Ge4S7O (space group Cm) was studied in LDA (remark: doubtful: it includes the strain energy of another functional's geometry), where its enthalpy of mixing ΔH_mix from the P63mc end members GeS2 and GeO2 equals 66.12 meV/atom. Within PET-OMat-S (machine-learned potential), Ga3Co4Ge (space group P4/mmm, no. 123) is found to have a G_Hill of 45.47 GPa, a Young's modulus E in the Hill approximation of 124.7 GPa, a second-order elastic constant C11 of 195.4 GPa, a second-order elastic constant C12 of 143.4 GPa, a second-order elastic constant C13 of 147.7 GPa and a second-order elastic constant C33 of 186.2 GPa. YTaN2O (space group Pmc21) was studied in GGA-PBEsol, where its compression modulus equals 173 GPa. Within r²SCAN, nickel disilicide (space group Fm-3m, no. 225) is found to have a density of electronic states g(E) within roughly 0.2 eV on either side of the Fermi level of 0.271 states/eV per atom, a mean carrier speed at the Fermi energy of 6.639 10⁵ m/s, a direction-averaged Drude plasma frequency of 5.351 eV and a directionally averaged resistivity–mean free path product of 13.86 10⁻¹⁶ Ω m². In experiments on NiSi2 (Fm-3m), the plasma energy is 4.6 eV. Within r²SCAN, GaPt2TiSr (space group I-4m2, no. 119) is found to have an a-axis lattice constant of 4.169 Å, a c-axis lattice parameter of 11.57 Å, a crystal density of 9.832 g cm⁻³, an average nearest-neighbor distance ⟨d_NN⟩ of 2.720 Å, a shortest Ga–neighbor distance in the first coordination shell of 2.589 Å and a longest Ga–X distance (X = first-shell neighbor) of 2.589 Å. Within WC, SnPbSe4O12 (space group P-1) is found to have a cell volume per atom of 15.9 A^3/atom. Within optPBE-vdW, Sn2Ni2CaO7 (space group I4/mmm, no. 139) (remark: not the ground state) is found to have a density of electronic states g(E) within roughly 0.4 eV on either side of the Fermi level of 0.113 states/eV per atom, a spin polarization near the Fermi level of -15.46 % and a largest atomic spin magnetic moment of 1.523 Bohr magnetons. Within r²SCAN, SnIr3V2 (space group P4/mmm, no. 123) is found to have a frequency of the lowest Γ-point optical mode (negative values denote imaginary frequencies) of 43.15 1/cm. Within LAK, SnHgCdGeAs4 (space group I-4, no. 82) is found to have a density of electronic states g(E) within roughly 0.4 eV on either side of the Fermi level of 0.098 states/eV per atom. indium sesquioxide (space group P63/mmc, no. 194) was studied in r²SCAN0, where its calculated band gap equals 3.20 eV. As measured, In2O3 (Ia-3) has a band gap of 2.6 eV (298 K, indirect). MgBaSe2 (space group Cmcm, no. 63) (in the BaMgS2 lattice) was studied in PET-OMat-S (machine-learned potential), where its frequency of the lowest Γ-point optical mode (negative values denote imaginary frequencies) equals -48.63 1/cm. Within HSE06, Ta2HfC3 (space group P-3m1, no. 164) is found to have a cell volume per atom of 13.5 A^3/atom. Within HSE06, indium(I) tetrafluoroborate (space group I-42m, no. 121) is found to have a calculated band gap of 5.51 eV. Within HSE06, cobalt monotelluride (space group P63/mmc, no. 194) (in the CrTe lattice) (remark: doubtful; without LO-TO splitting) is found to have a highest phonon wavenumber at q = 0 (without LO–TO splitting) of 172 1/cm. Within r²SCAN, Al2Au2S3Se (space group C2, no. 5) is found to have an avg. NN distance at the Au site (4 neighbors) of 2.669 Å. Within r²SCAN+SOC, CuSn2 (space group I4/mcm, no. 140) is found to have a calculated band gap of 0.00 eV. Within GGA-PBEsol, Zn2MgO3 (space group I-4m2, no. 119) (P = 10 GPa) is found to have a frequency of the lowest Γ-point optical mode (negative values denote imaginary frequencies) of 109.5 1/cm. Within r²SCAN, RbCs5Cl2Br4 (space group C2/m, no. 12) is found to have an electron effective mass of 0.40 mₑ. Within HSE06, LuY3O6 (space group P3m1, no. 156) is found to have a calculated band gap of 5.80 eV. MoRb2H4Br2 (space group I4/mmm, no. 139) was studied in GGA-PBEsol, where its frequency of the lowest Γ-point optical mode (negative values denote imaginary frequencies) equals -651.5 1/cm. ScRbSbH (space group P3m1, no. 156) was studied in RPA@r²SCAN, where its heat of formation equals -0.56 eV per atom. 3R-silver aluminium oxide (P = 3 GPa) was studied in PET-OMat-S (machine-learned potential), where its cell volume per atom equals 11.1 A^3/atom. Experiment gives AgAlO2 (P63/mmc) at ambient pressure a volume of 11.09 Å³/atom (diffraction). Within DD-RSH-CAM, TiHf3S8 (space group C2/m, no. 12) is found to have a calculated band gap of 0.91 eV. Within HSE06, NaKRbFrOBr2 (space group Imm2, no. 44) (remark: doubtful: it includes the strain energy of another functional's geometry) is found to have an enthalpy of mixing ΔH_mix from the I4mm end members FrRbK2OBr2 and FrRbNa2OBr2 of -6.007 meV/atom.